According to PBE, the (010) surface of HfSnO4 (Cmmm) (10.4 Å film) has an E_surf of 1.18 J/m².
At the PBEsol level, substitutional selenium on the sulfur site (SeS) in Ni₂S₂Tl (I4/mmm) (1 in 10) shows a unit-cell edge length a of 3.723 Å, a unit cell dimension c of 12.62 Å, a mean dopant–neighbour distance over the 4 closest atoms of 2.377 Å and a ΔV/V (per-atom volumes) of 1.014 %.
At the revPBE level, the (1 0 0) surface of ordered Si₀.₅Ge₀.₅O₂ (Cmmm) (6.1 Å film) (remark: doubtful: it includes the strain energy of another functional's geometry) shows an E_surf of 0.70 J/m².
At the PBE level, the (1 1 0) surface of B2 RuTi (Pm3̄m) (4.4 Å film) shows an E_surf of 2.36 J/m².
At the LDA level, the (1 0 0) surface of ordered Sn₀.₂₅Ge₀.₇₅ (Pmn2₁) (6.3 Å film, hydrogen-capped) shows a calculated smallest direct gap of 1.721 eV.
When Al (phase not stated) is measured, the work function is 4.25 eV (in vacuum). According to PBEsol+D3(BJ), the (0001) surface of dhcp aluminium (P6₃/mmc) (4.7 Å film) has a workfunction of 4.17 eV.
According to PBE, the (112̄0) surface of AgCrS₂ (silver chromium disulfide) (R3m) (5.2 Å film) (remark: doubtful: it includes the strain energy of another functional's geometry) has an E_surf of 0.70 J/m².
At the PBEsol+D3(BJ) level, a two-dimensional crystal of ordered In₀.₂₅Ga₀.₇₅Se (P2₁/m) (2 layers) shows an E_vac − E_CBM of 4.10 eV.
At the LDA level, CGe₂Si (R3m) shows a calculated bandgap energy of 0.00 eV.
Measurements on GaP (P63mc) find a band gap of 2.19 eV (nanostructure, film, 10 K, photoluminescence excitation). At the PBEsol level, the (112̄0) surface of wurtzite gallium(III) phosphide (P6₃mc) (5.8 Å film) shows a calculated smallest direct gap of 1.455 eV.
At the PBEsol level, GeO₆Ti₂ (C2) (remark: doubtful) shows a unit-cell edge length a of 9.237 Å, a unit cell dimension c of 5.947 Å and an average bond length from Ge to its 4 closest atoms of 1.749 Å.
According to MACE-MPA-0 (machine-learned potential), Mg2SnGeO6 (R3) has an atomic volume of 10.7 A^3/atom.
At the r2SCAN+rVV10 level, substitutional antimony on the germanium site (SbGe) (site 6 of 11) in Ge₁₁Si₃ (P1) (1 in 22) shows a calculated widest band gap in the vicinity of the Fermi level of 0.554 eV and a calculated energy of the lowest unoccupied state relative to the highest occupied state of 0.000 eV.
According to PBE, a (112̄0)-oriented slab of AuPd (about 7 Å thick ({110} on the underlying cubic axes), with Pt for the outermost Pd) has a workfunction of 5.07 eV.
At the PBE+D3(BJ) level, a neutral S vacancy (next to 3 W) in NbWS4 (P-6m2) (24-atom cell, from the pure elements) shows a defect formation enthalpy ΔH_f of 3.78 eV.
According to HSE06@PBE, the (110) surface of Li2ClBr (P4/mmm) (16.0 Å film) has a VBM depth below vacuum of 7.76 eV.
According to LDA, a two-dimensional crystal of 3R-niobium disulphide (R3m) (2 layers) has a density of states within about 0.2 eV of the Fermi energy of 0.845 states/eV per atom.
At the PBE+rVV10L level, a two-dimensional crystal of NbSeTe (P3̄m1) (1 layer) shows a calculated bandgap energy of 0.00 eV.
At the SevenNet-0 (machine-learned potential) level, ordered Ga₂Se₁.₅Te₁.₅ (Cm) (remark: doubtful: it includes the strain energy of another functional's geometry) shows an E_f of -0.25 eV per atom.
At the r2SCAN+rVV10 level, ordered YRe₂Si₀.₅Ge₀.₅C (Amm2) (remark: doubtful: it includes the strain energy of another functional's geometry) shows an excess enthalpy over a mechanical mixture of Cmcm YRe₂SiC and Cmcm YRe₂GeC of -1.127 meV atom⁻¹.
At the PBEsol level, ordered In₀.₂₅Ga₀.₇₅As (P4̄3m) shows an atomic volume of 24.0 A^3/atom.
According to PET-OMAD-S (machine-learned potential), the (11-20) surface of HfNbN2 (P-6m2) (9.1 Å film) has an E_surf of 2.46 J/m².
At the PBEsol level, the (112̄0) surface of CoRu (R3̄m) (5.2 Å film) shows an E_surf of 3.01 J/m².
At the PBEsol level, substitutional magnesium on the gallium site (MgGa) in Al₅GaN₆ (P3m1) (1 in 4) shows a unit-cell edge length a of 3.125 Å, a unit cell dimension c of 15.14 Å, a mean dopant–neighbour distance over the 4 closest atoms of 2.023 Å and a ΔV/V (per-atom volumes) of 0.504 %.